Within PBE, AlGa (P4/mmm) (at 4 GPa) (remark: without LO-TO splitting) is found to have a highest zone-center phonon of 262 cm⁻¹. Within r2SCAN, LaPdGa<sub>6</sub> (P4/mmm) is found to have a density of states within about 0.2 eV of the Fermi level of 0.291 states/eV per atom. Within MACE-MPA-0 (machine-learned potential), Fe<sub>3</sub>TeO<sub>6</sub> (R3) is found to have a volume of 11.9 Å³ per atom. In experiments on NaI (Fm-3m), the band gap is 5.9 eV (300 K, Tl-activated scintillator). NaCl-type sodium iodide was studied in GW (G₀W₀@LDA), where its calculated smallest direct gap equals 5.624 eV. Measurements on SnSSe (alloy, P-3m1) find a band gap of 1.59 eV (nanostructure, diffuse reflectance). Within r2SCAN+D3(BJ), Janus SnSSe (P3m1) is found to have a calculated band gap of 1.23 eV. Within vdW-DF-C09, Ni2AuSn (Cmcm) (+2.4% biaxial strain in the (001) plane, other dimensions held) is found to have a density of states within about 0.2 eV of the Fermi level of 0.587 states/eV per atom. InAl<sub>3</sub>As<sub>3</sub>Sb (Ima2) was studied in PBE+D3(BJ) (remark: without LO-TO splitting), where its highest zone-center phonon equals 364 cm⁻¹. Measurements on Mn2AlB2 (Cmmm) find an ordered moment of 0.71 μB (for Mn, 1.6 K, neutron powder diffraction). manganese aluminium boride MAB phase was studied in r2SCAN+rVV10, where its density of states within about 0.2 eV of the Fermi level equals 0.315 states/eV per atom, its spin polarisation near the Fermi level equals 54.09 % and its largest spin moment on one atom equals 0.518 μB. ice VIII (dihydrogen monoxide) (-0.5% biaxial strain in the (001) plane) was studied in revPBE+D3, where its energy relative to the unstrained cell equals 0.068 meV/atom and its mean in-plane stress, positive in tension equals -0.392 GPa. HfSi<sub>2</sub>O<sub>6</sub> (C222) was studied in r2SCAN, where its calculated smallest direct gap equals 5.762 eV. HfZrTiN<sub>3</sub> (P3m1) was studied in PET-MAD-S 1.6 (machine-learned potential), where its bulk modulus equals 221 GPa. SnSi<sub>3</sub> (P3m1) (at 1 GPa) was studied in PET-OMat-S (machine-learned potential), where its lowest optical phonon at the zone centre (negative if imaginary) equals 69.62 cm⁻¹. Within PBEsol, an isolated sheet of Ga<sub>2</sub>SeTe<sub>2</sub> (on the lattice of Sb2SeTe2) (remark: doubtful) is found to have a work function of 5.35 eV. In<sub>4</sub>PAs<sub>3</sub> (Amm2) was studied in PET-MAD-S 1.6 (machine-learned potential), where its volume equals 27.7 Å³ per atom. As measured, NiSi2 (Fm-3m) has a volume of 13.17 Å³/atom (diffraction). CaF2-type nickel disilicide was studied in r2SCAN, where its volume equals 13.0 Å³ per atom. CdScS<sub>2</sub>Cl (P2/m) was studied in PBE, where its hole mass (harmonic mean over directions) equals 0.536 m_e.